{"compound": "AgAlTe2", "space_group": "P3m1", "method": "PBEsol", "average volume per atom [Å^3/atom]": 26.1, "lab value": "AgAlTe2 (I-42d): volume = 29.31 Å³/atom (diffraction)"}